Calculated properties

trigonal Mn₂Fe₇ (P3̄m1) by r²SCAN -> volume per atom 12.5 Å^3/atom
B2 ScCu (Pm3̄m) by r2SCAN+rVV10 -> volume per atom 16.8 Å^3/atom; vs measured: volume = 17.26 Å³/atom (diffraction)
monoclinic ScZr₄Te₂Se₆ (C2/m) by r²SCAN -> volume per atom 25.7 Å^3/atom
monoclinic PdAl₃ (P2₁/m) by r²SCAN -> volume per atom 15.6 Å^3/atom
Li2CdSnTe4 (I-4) by HSE06+D3 -> volume per atom 30.7 Å^3/atom
monoclinic SrMo₅O₈ (P2₁/c) by r²SCAN -> volume per atom 11.7 Å^3/atom
rhombohedral Y₃MoO₆ (R3̄) by r²SCAN -> volume per atom 14.1 Å^3/atom
monoclinic YCrO₄F (C2/m) by r²SCAN -> volume per atom 14.9 Å^3/atom